PET-OMAD-S (machine-learned potential) run on monoclinic Zr2WAlN4 (#8) finished: mean atomic volume = 10.9 Å³/atom
PBE run on CdMnSeTe (P3m1) finished: mean atomic volume = 30.7 Å³/atom
PBEsol run on Zr2NO (R-3m), at 7.5 GPa finished: dilatation ΔV/V = -3.006 %
rev-vdW-DF2 run on BePbSTe (R3m), +2.4% uniaxial strain along [11-20] finished: lattice parameter a = 3.380 Å, unit-cell parameter c = 27.52 Å, theoretical density = 6.731 g/cm³, ⟨dNN⟩ = 2.365 Å, shortest center-to-vertex distance in the Pb coordination polyhedron = 2.818 Å, maximum distance from Pb to its first-shell neighbors = 2.818 Å
PBEsol run on orthorhombic Ba3HfSn2O9 (#65) (remark: doubtful) finished: harmonic mean of the directional hole effective masses = 1.085 m0
PBEsol run on cubic aluminium phosphide, -0.8% [110] uniaxial strain finished: low-frequency dielectric constant = 10.5; vs measured: unstrained AlP (zincblende, F-43m): static permittivity 9.8 (298 K)
PBEsol run on Cu2TlSe2O10 (C2/m), -3% biaxial strain in the (001) plane finished: mean atomic volume = 14.5 Å³/atom
MACE-MPA-0 (machine-learned potential) run on hexagonal Sr6GaN5 (#193) finished: formation enthalpy = -0.64 eV atom⁻¹
PBEsol run on cubic perovskite SrNbO3 (#221) finished: mean atomic volume = 13.0 Å³/atom; vs measured: SrNbO3 (Pnma): volume 13.07 Å³/atom (diffraction)
PET-OMat-S (machine-learned potential) run on hexagonal Ti4AlGeC2 (#187) finished: formation enthalpy = -0.79 eV atom⁻¹
PBE run on YMn4As12 (Im-3) finished: net magnetization = 0.29 μB per atom
LDA run on monoclinic IrPt2NiSi4 (#6) finished: mean atomic volume = 13.7 Å³/atom
MACE-MPA-0 (machine-learned potential) run on tetragonal ordered CsCl0.5Br0.5 (#123), (001) plane strained biaxially by +1.5% finished: mean atomic volume = 40.7 Å³/atom
r2SCAN run on orthorhombic ordered Sn0.5Si0.25Ge0.25O2 (#71) finished: relative energy E_rel (reference: Imm2 ordering) = 0.813 meV per atom
PBEsol run on orthorhombic Pb2HfSnO6 (#38) finished: lattice parameter a = 4.110 Å, lattice parameter b = 8.179 Å, unit-cell parameter c = 8.248 Å, theoretical density = 9.674 g/cm³, ⟨dNN⟩ = 2.134 Å
PBE run on tetragonal B2AsSb (#115), (001) plane strained biaxially by +2% finished: computed minimum direct energy gap = 0.741 eV
PBE run on orthorhombic LaBi2 (#64) finished: mean atomic volume = 33.6 Å³/atom
PBE run on orthorhombic ordered Ag2S0.5Se0.5 (#38) finished: harmonic mean of the directional hole effective masses = 0.396 m0, G_Hill = 7.81 GPa, VRH Young's modulus = 21.17 GPa, isotropic Poisson ratio (VRH) = 0.356, aggregate compressional wave velocity VP = 2.345 km/s
PET-OMat-S (machine-learned potential) run on trigonal tellurium (#152) (remark: without LO-TO splitting) finished: maximum zone-center phonon frequency (no LO-TO splitting) = 134 1/cm; vs measured: highest zone-centre phonon 142 cm⁻¹ (Raman)
LDA run on tetragonal ordered BaZr0.5Ti0.5O3 (#123), [110] axis strained by +2%, remaining dimensions unchanged finished: ⟨dNN⟩ = 2.165 Å, shortest center-to-vertex distance in the Zr coordination polyhedron = 2.053 Å, maximum distance from Zr to its first-shell neighbors = 2.111 Å
r2SCAN run on TiTaCo3Al3 (Pmm2) finished: mean atomic volume = 13.4 Å³/atom
PET-MAD-S 1.6 (machine-learned potential) run on orthorhombic InAl6N5As2 (#44) finished: wavenumber of the lowest-lying optical phonon at the Brillouin zone centre (negative if imaginary) = 33.51 1/cm
PBEsol run on monoclinic zirconium dioxide (#14) (remark: doubtful) finished: harmonic mean of the directional hole effective masses = 2.707 m0
r2SCAN run on monoclinic ordered Ta0.5Nb0.5N (#6), -2% [100] uniaxial strain finished: maximum distance from Nb to its first-shell neighbors = 2.185 Å, average transverse strain = 0.524 %
PBE run on tetragonal ordered Hf0.25Ti0.25Zr0.5O2 (#121), (110) plane strained biaxially by -1.5% finished: wavenumber of the lowest-lying optical phonon at the Brillouin zone centre (negative if imaginary) = 79.82 1/cm, average electronic part of the relative permittivity = 5.617, long-wavelength index of refraction (isotropic average) = 2.370
PET-OMAD-S (machine-learned potential) run on HfMoO5 (Pm), at 2.5 GPa finished: mean atomic volume = 12.5 Å³/atom
PBE run on FeSi-type RuSi (P213) finished: lattice parameter a = 4.740 Å, theoretical density = 8.056 g/cm³, ⟨dNN⟩ = 2.400 Å, smallest separation between any ruthenium atom and another atom = 2.400 Å; vs measured: a = 4.73 Å (FeSi type (B20)), density 8.3 g/cm³ (cubic, T^4)
mBJ run on monoclinic ScAl5N6 (#12), +2% [010] uniaxial strain finished: harmonic mean of the directional hole effective masses = 0.624 m0
PBE+SOC run on thallous oxide, two-dimensional (2D) nanosheet, ε_biax = -1.5% in plane finished: ionisation energy = 4.62 eV
PBEsol+D3(BJ) run on hexagonal ordered GaTe0.5Se0.5 (#186) (remark: doubtful: the gap is so narrow that the bands may be inverted) finished: harmonic mean of the directional hole effective masses = 0.133 m0
LDA run on cubic Zr2CO (#227) finished: computed bandgap energy = 0.00 eV
LDA run on orthorhombic ordered Ta0.5Nb0.5Mo (#47), [010]–[001] shear strain: +4.5% finished: computed bandgap energy = 0.00 eV